PBEsol run on AlB2-type scandium diboride, under uniaxial strain of -0.5% in the [11̄00] direction finished: electronic DOS in a window of about ±0.2 eV centered on the Fermi energy = 0.307 states/eV per atom, Fermi-surface average of v_F = 6.077 10⁵ m/s, strain energy per atom = 0.490 meV per atom, uniaxial normal stress (compression negative) = -2.549 GPa
PBE+D3(BJ) run on trigonal antimony triiodide, +1% (0001) biaxial strain finished: volume = 41.0 Å^3/atom [experiment: unstrained SbI3 (R-3): volume 42.20 Å³/atom (diffraction)]
PBE run on MgMnF4 (Cmmm) finished: max. atomic spin moment m_s = 4.471 μB
PBE run on InCu₃O₂ (R3̄m, rhombohedral) finished: volume = 16.6 Å^3/atom
GLLB-SC run on vacancy-ordered double perovskite Cs2SnCl6 (Fm-3m), +2.4% biaxial strain in the (001) plane (remark: doubtful) finished: directionally averaged hole effective mass (harmonic mean) = 2.339 m0
PET-OMat-S (machine-learned potential) run on ZrGeO4 (R-3m) finished: volume = 26.1 Å^3/atom [experiment: ZrGeO4 (I41/a): volume 10.41 Å³/atom (diffraction)]
SevenNet-l3i5 (machine-learned potential) run on InLiO (P4/mmm, tetragonal) (remark: without LO-TO splitting) finished: highest optical phonon frequency at Γ = 395 cm^-1
LDA run on MgCdF4 (Cmmm), -3% biaxial strain in the (010) plane finished: volume = 12.1 Å^3/atom